Computed values

With HSE06, we obtain for Pt2Y2O7 (Imma, #74) a computed band gap of 3.06 eV. With DD-RSH-CAM with spin-orbit coupling, we obtain for Bi4Ti3O12 (R-3) a computed band gap of 3.72 eV. As measured, Bi4Ti3O12 (phase not stated) has a band gap of 3.1 eV. Calculations on CaAlGeCl7 (P3) with HSE06 yield a computed band gap of 5.73 eV. With HSE06, we obtain for AlCoBe2Lu2O8 (P21/c, #14) a computed band gap of 4.33 eV. With HSE06, we obtain for rhombohedral double perovskite TaBiBa2O6 a computed band gap of 3.62 eV. When TaBiBa2O6 (R-3) is measured, the band gap is 3.2 eV (film, 40 nm, optical absorption). Calculations on Mn2AlHfSiN5 (P21) with HSE06 yield a computed band gap of 3.13 eV. With HSE06, we obtain for WO3 (P6, #168) a computed band gap of 3.74 eV. When WO3 (phase not stated) is measured, the band gap is 2.8 eV (indirect, approximate). Calculations on ordered In0.75Ga0.25N (Cm, #8) with HSE06 yield a computed band gap of 1.06 eV. With r2SCAN+U, we obtain for Cr3CaO4 (Pm-3n, #223) a computed band gap of 1.76 eV. With r²SCAN, we obtain for AlCu2Ni2Ca (Cmmm, #65) a computed band gap of 0.00 eV. Calculations on TcSc2H6 (Fm-3m, #225) with r²SCAN yield a computed band gap of 0.00 eV. With HSE06, we obtain for InLuCa2Se4 (Cmmm, #65) a computed band gap of 1.36 eV. With r²SCAN, we obtain for ZnB4Se3 (P-43m, #215) a computed band gap of 0.14 eV. With r2SCAN+U, we obtain for MoO5P (Cc, #9) a computed band gap of 1.84 eV. With HSE06, we obtain for perovskite NaSbO3 a computed band gap of 3.02 eV. As measured, NaSbO3 (ilmenite, R-3) has a band gap of 3.6 eV. With HSE06, we obtain for LiVO3 (P21/c) a computed band gap of 4.65 eV. In experiments on LiVO3 (C2/c), the band gap is 3.1 eV (powder, 295 K, diffuse reflectance). Calculations on Be3ZnSe4 (P-43m, #215) with DD-RSH-CAM with spin-orbit coupling yield a computed band gap of 3.85 eV. With DD-r2SCANH with spin-orbit coupling, we obtain for MgNaRbBr3Cl (Pmc21, #26) a computed band gap of 6.84 eV. With r2SCAN+U, we obtain for GaFeBi2O6 (Pc, #7) a computed band gap of 2.67 eV. With HSE06, we obtain for ZnCuGePN4 (I-4, #82) a computed band gap of 2.62 eV. With r²SCAN, we obtain for IrSiSe (P21/c, #14) a computed band gap of 1.18 eV. Calculations on CuLi3O2F2 (C2/m, #12) with HSE06 yield a computed band gap of 2.54 eV. Calculations on Au4Ag4Li (I4/mmm, #139) with r²SCAN yield a computed band gap of 0.00 eV. Calculations on TiAgLiO3 (C2/m, #12) with HSE06 yield a computed band gap of 3.20 eV. Calculations on ordered Mg0.2Zn0.8O (P3m1, #156) with r²SCAN yield a computed band gap of 1.45 eV. Experiment gives Mg0.2Zn0.8O (alloy, wurtzite, P63mc) an optical gap of 3.75 eV (film, 300 K, nominal composition, Mg fraction 0.1725 by EDX, Tauc plot of absorption). Calculations on HgTe4 (P3121) with HSE06 yield a computed band gap of 1.17 eV. Calculations on Co2Ba3F12 (Pn-3m, #224) with HSE06 yield a computed band gap of 5.38 eV. Calculations on BN (Pm-3n, #223) with HSE06 yield a computed band gap of 2.93 eV. When BN (phase not stated) is measured, the band gap is 6.4 eV (300 K, indirect). With r²SCAN, we obtain for Pd3LiH4 (Pm-3m, #221) a computed band gap of 0.00 eV. Calculations on CaCuP (P63/mmc) with r²SCAN yield a computed band gap of 0.00 eV. Experimentally, CaCuP (hexagonal, planar Cu-P sheets, P63/mmc) has a band gap of 0.9 eV (film, optical transmission and reflection). With r2SCANh, we obtain for chalcopyrite In0.5Al0.5As (I-42d, #122) a computed band gap of 1.80 eV. Calculations on Mn2NbP12 (C2/c, #15) with HSE06 yield a computed band gap of 0.96 eV.